Computed values

At the DFT (PBEsol) level, InGaN2 (P-4m2) (-2% biaxial strain in the (110) plane) shows an a of 3.346 Å, a cell parameter along the c axis of 4.690 Å, a density of 6.729 g/cm^3, a mean NN distance of 2.005 Å, a shortest Ga–neighbor distance in the first coordination shell of 1.964 Å and a maximum first-shell Ga–neighbour separation r_max of 1.964 Å.
At the MACE-MPA-0 (machine-learned potential) level, AlB2N2P (P3m1) shows a V/N of 9.6 Å³ per atom.
According to EAM (force field), α-Zr (P6_3/mmc, No. 194) (at 6 GPa) has a min. optical phonon freq. at Γ (imag. as negative) of 75.04 cm⁻¹.
At the r2SCAN+SOC level, MoVC2 (R3m) shows a formation enthalpy of 0.16 eV atom⁻¹.
According to DFT (PBEsol), hexagonal Zr2RuC (P6_3/mmc, No. 194) has a formation enthalpy of -0.50 eV atom⁻¹.
At the DFT (r2SCAN) level, C15 CaIr2 (Fd-3m) (on the lattice of YIr2) shows a density of states within about 0.2 eV of the Fermi energy of 0.895 states/eV per atom.
According to DFT (PBEsol), cubic Ta (Im-3m, No. 229) (+1% biaxial strain in the (001) plane, other dimensions held) has an electrical resistivity at 300 K of 13.4 μΩ cm. As measured, unstrained Ta (Im-3m) has a resistivity of 12.45 μΩ cm (293 K).
According to DFT-LDA, cubic ScNi (Pm-3m, No. 221) (at 8 GPa) has a V/N of 13.9 Å³ per atom. Experimentally, ScNi (Pm-3m) at ambient pressure has a volume of 15.94 Å³/atom (diffraction).
At the DFT (PBEsol) level, MoSi2-type Ti2Pd (I4/mmm, No. 139) (+0.75% biaxial strain in the (001) plane) shows a V/N of 15.6 Å³ per atom. As measured, unstrained Ti2Pd (I4/mmm) has a volume of 16.00 Å³/atom (diffraction).
According to GW (G₀W₀@PBE), cubic GaP (at 1.5 GPa) has a calculated band gap of 2.16 eV. In the lab, GaP (zinc blende, F-43m) at ambient pressure shows a band gap of 2.26 eV (indirect).
At the hybrid DFT (HSE06) level, cubic ScAuGe (F-43m, No. 216) shows a calculated band gap of 0.81 eV.
At the DFT (PBEsol) level, Sn3SiC4 (P-43m) shows a density of 6.261 g/cm^3, a mean NN distance of 2.018 Å, an a of 4.858 Å, an average distance from Si to its 4 nearest neighbors of 1.928 Å and an average distance from Sn to its 4 nearest neighbors of 2.168 Å.
According to DFT-LDA, cubic NaSbF6 (Fm-3m, No. 225) (at 3 GPa) has a calculated minimum vertical band gap of 4.751 eV.
At the DFT (r2SCAN) level, tetragonal SnPbTe2 (P4/mmm, No. 123) shows a V/N of 33.5 Å³ per atom.
According to DFT (PBEsol), B3 BeTe (at 6 GPa) has a shear modulus (VRH average) of 45.49 GPa, an E_VRH of 115.6 GPa, a stiffness matrix element C11 of 126.9 GPa, a stiffness matrix element C12 of 62.72 GPa and a stiffness matrix element C44 of 57.46 GPa. When BeTe (F-43m) is measured, the C11 is 89 GPa (film, Raman frequencies of folded acoustic phonons).
At the DFT (PBEsol) level, Ba3PbSe4 (Pm-3m) shows a mean clamped-ion dielectric constant of 7.880, a zero-frequency electronic refractive index (directional average) of 2.807 and a birefringence n∥ − n⊥ relative to the optic axis of 0.000.